First-principles data

Task: estimate the PBE+D3(BJ) result for MoNbS₄ [P-6m2].
Answer: average DOS within approximately ±0.2 eV of the Fermi level 0.430 states/eV per atom

Task: estimate the DFT-PBE result for Ag₃Au [R-3m].
Answer: average DOS within approximately ±0.2 eV of the Fermi level 0.268 states/eV per atom and average Fermi velocity 13.05 10⁵ m/s

Q: What does DFT-PBEsol give for Ag₃Ni₃Sn₂ [P4mm]?
A: The ΔE_f is -0.1 eV atom⁻¹.

Q: What does HSE06@PBE give for SnBr2 [Pnma]?
A: The theoretical smallest direct gap is 3.093 eV.
When it is measured, the band gap is 3.4 eV (powder, 300 K, diffuse reflectance).